Calculated properties

Calculations on Ge7S3Se2Te2 (space group P1) with PBEsol yield a unit-cell edge length a of 4.059 Å, a cell parameter along the b axis of 8.833 Å and a length of lattice vector c of 9.647 Å.

With r²SCAN, we obtain for Ca2MnPd3As4 (space group P-4m2) a unit-cell edge length a of 4.252 Å and a length of lattice vector c of 10.61 Å.

With r²SCAN, we obtain for Al at the Si position in Ge5Si (space group P-6m2) (1 out of 8) a unit-cell edge length a of 3.970 Å, a length of lattice vector c of 19.67 Å, a mean dopant-site bond length (CN = 4) of 2.446 Å and a volume change per atom of 0.442 %.

With r²SCAN, we obtain for MgYPt2 (space group Fm-3m) a unit-cell edge length a of 6.689 Å, a volumetric mass density of 11.17 g/cc, an average nearest-neighbor distance of 2.896 Å and a shortest interatomic distance of 2.896 Å.

Calculations on Rh substituting for Co in La5CoSn (space group P4/mmm) (1 in 4) with r²SCAN yield a unit-cell edge length a of 5.009 Å, a length of lattice vector c of 8.316 Å, a mean dopant-site bond length (CN = 8) of 3.038 Å and a volume change per atom of 0.864 %.

Calculations on P at the N position (site 1 of 4) in Sr2TaN3 (space group C2/c) (1 out of 12) with HSE06 yield a unit-cell edge length a of 6.247 Å, a cell parameter along the b axis of 11.25 Å, a length of lattice vector c of 12.87 Å, a mean dopant-site bond length (CN = 2) of 2.434 Å and a volume change per atom of 5.967 %.

Calculations on C at the P position in LaRhP (space group I41md) (1 out of 10) with r²SCAN yield a unit-cell edge length a of 4.167 Å, a length of lattice vector c of 14.05 Å, a mean dopant-site bond length (CN = 3) of 1.947 Å and a volume change per atom of -1.093 %.

Calculations on LaAuIn5 (space group P4/mmm) with r²SCAN yield a unit-cell edge length a of 4.847 Å and a length of lattice vector c of 7.636 Å.

Calculations on ordered ZrPtGa0.5Al0.5 (space group P-6m2) with r²SCAN yield a unit-cell edge length a of 4.459 Å and a length of lattice vector c of 6.016 Å.

Calculations on GaB2P2Sb (space group P3m1) with r²SCAN yield a unit-cell edge length a of 3.602 Å and a length of lattice vector c of 8.898 Å.

Calculations on WMo3STe7 (space group P1) with r²SCAN+rVV10 yield a unit-cell edge length a of 3.493 Å, a cell parameter along the b axis of 6.042 Å and a length of lattice vector c of 14.53 Å.

Calculations on P at the Cd position in ilmenite-type CdSnO3 (1 out of 8) with r²SCAN yield a unit-cell edge length a of 5.467 Å, a length of lattice vector c of 15.34 Å, a mean dopant-site bond length (CN = 6) of 2.366 Å and a volume change per atom of 1.763 %.

Calculations on Pb substituting for Sn (4-fold site) in Ca2Rh4GaSn3 (space group C222) (1 in 9) with r²SCAN yield a unit-cell edge length a of 6.226 Å, a cell parameter along the b axis of 6.224 Å, a length of lattice vector c of 10.68 Å, a mean dopant-site bond length (CN = 4) of 2.636 Å and a volume change per atom of 0.648 %.

With r²SCAN, we obtain for Au at the Ag position in W4Ag (space group I4/m) (1 out of 5) a unit-cell edge length a of 7.106 Å, a length of lattice vector c of 3.204 Å, a mean dopant-site bond length (CN = 14) of 2.965 Å and a volume change per atom of 0.033 %.

Calculations on Re substituting for Mo (next to 4 S and 2 Te) in a sheet of Mo2S3Te (1 in 12) with r²SCAN yield a unit-cell edge length a of 3.278 Å, a cell parameter along the b axis of 5.659 Å, a z_max − z_min of the atomic positions of 3.474 Å, a mean dopant-site bond length (CN = 6) of 2.484 Å and a relative change in area per atom of 0.499 %.

Calculations on ordered SrZnGe0.5Sn0.5 (space group P-6m2) with r²SCAN yield a unit-cell edge length a of 4.480 Å and a length of lattice vector c of 9.117 Å.

With PBEsol, we obtain for Ni at the Rh position in MnRhSi (space group Pnma) (x_Ni = 25%) a unit-cell edge length a of 5.826 Å, a cell parameter along the b axis of 3.701 Å, a length of lattice vector c of 7.115 Å, a mean dopant-site bond length (CN = 4) of 2.308 Å and a volume change per atom of -3.221 %.

Calculations on Ga2O3 (space group Ia-3) with r²SCAN yield a unit-cell edge length a of 9.286 Å. As measured, Ga2O3 (Ia-3) has a = 9.255 Å (film, X-ray diffraction).

With r²SCAN, we obtain for Al substituting for Pd in PdF2 (space group Pa-3) (1 in 8) a unit-cell edge length a of 5.265 Å, a mean dopant-site bond length (CN = 6) of 1.826 Å and a volume change per atom of -1.530 %.

With r²SCAN, we obtain for Ta2NbIn2Se6 (space group R32) a unit-cell edge length a of 6.055 Å, a length of lattice vector c of 24.87 Å, a volumetric mass density of 7.307 g/cc, an average nearest-neighbor distance of 2.710 Å and a shortest interatomic distance of 2.598 Å.

With r²SCAN, we obtain for PdAu2In (space group I-4m2) a unit-cell edge length a of 4.143 Å, a length of lattice vector c of 8.138 Å, a volumetric mass density of 14.62 g/cc, an average nearest-neighbor distance of 2.904 Å and a shortest interatomic distance of 2.904 Å.

With r²SCAN, we obtain for Pd at the Pt position in Ir3Pt (space group P4/mmm) (1 out of 8) a unit-cell edge length a of 2.729 Å, a length of lattice vector c of 7.764 Å, a mean dopant-site bond length (CN = 12) of 2.767 Å and a volume change per atom of -0.106 %.

Calculations on BeGePAs (space group I212121) with r²SCAN yield a unit-cell edge length a of 5.282 Å, a cell parameter along the b axis of 5.298 Å and a length of lattice vector c of 10.63 Å.

With r²SCAN, we obtain for Sn substituting for Bi in Ba2ScBiO6 (space group Fm-3m) (1 in 4) a unit-cell edge length a of 8.368 Å, a mean dopant-site bond length (CN = 6) of 2.079 Å and a volume change per atom of -0.545 %.